* NiKI₄ (space group I4₁/a): r2SCAN+rVV10 net magnetization 0.00 μB per atom
* FeCuCl₄ (space group P-42c): GGA-PBE formation energy from the elements -0.76 eV per atom
* WI₃ (space group P6₃/mcm): r2SCAN+U calculated bandgap energy 2.91 eV
* Ta3IrB6 (space group Amm2): GGA-PBE net magnetization 0.00 μB per atom
* PbBa (space group Cmcm): r²SCAN mean atomic volume 41.8 Å^3/atom
* Al₄CO₄ (space group Cmc2₁): r²SCAN mean atomic volume 12.4 Å^3/atom [experiment: volume = 12.46 Å³/atom (diffraction)]
* SnCs₂SiTe₄ (space group I-42m): r2SCAN+rVV10 formation energy from the elements -0.66 eV per atom
* BeIr₂USi (space group P4/nmm): r²SCAN largest atom-resolved magnetic moment 2.17 μ_B, magnetisation μ0M 0.00 T, magnitude of the spin polarization at the Fermi level 0.0 %, min(E_non-FM) − EFM -55 meV per magnetic atom
* Pt2InAl2 (space group P-3m1): r²SCAN net magnetization 0.00 μB per atom
* alpha-rhombohedral B: r²SCAN net magnetization 0.00 μB per atom
* MoAlO₄ (space group C2/m): r²SCAN net magnetization 0.00 μB per atom
* Sn₂Ir₂NbZr (01-12) surface (space group R3m): r²SCAN surface energy per unit area 1.71 J/m2
* Hf2BF2 (space group P-3m1): r2SCAN+rVV10 net magnetization 0.00 μB per atom
* La2SeS2 (space group Pnma): HSE calculated bandgap energy 1.54 eV
* ice XI (H₂O): GGA-PBE formation energy from the elements -1.05 eV per atom [experiment: H2O (ice I (hexagonal), P63/mmc): formation enthalpy = -292.72 kJ/mol, or -1.0113 eV/atom (273 K)]
* CaRe2O8 (space group P-3m1): optB86b-vdW net magnetization 0.00 μB per atom
* H₃B₇O₉ (space group R3): GGA-PBE mean atomic volume 26.5 Å^3/atom
* Al₂Se₃ (space group Cmc2₁): HSEsol formation energy from the elements -0.99 eV per atom [experiment: Al2Se3 (Cc): formation enthalpy = -566.8 kJ/mol (powder, 298 K, tabulated standard enthalpy of formation)]
* NiCs₂I₄ (space group P4/mmm): r2SCAN+rVV10 mean atomic volume 48.5 Å^3/atom
* InRhO₄H₂ (space group R3m): r²SCAN calculated minimum direct band gap 2.09 eV
* GaPd₂La (space group Cmcm): GGA-PBE mean atomic volume 20.2 Å^3/atom
* AlSrSbTe₄ (space group Pmma): r²SCAN calculated density 4.84 g cm⁻³, energy of cohesion 3.15 eV per atom
* SrCaF4 (space group Pmc21): r²SCAN formation energy from the elements -4.20 eV per atom
* Fe₂F₇ (space group I4/mmm): r2SCAN+U calculated density 3.52 g cm⁻³, energy relative to competing phases 45 meV atom⁻¹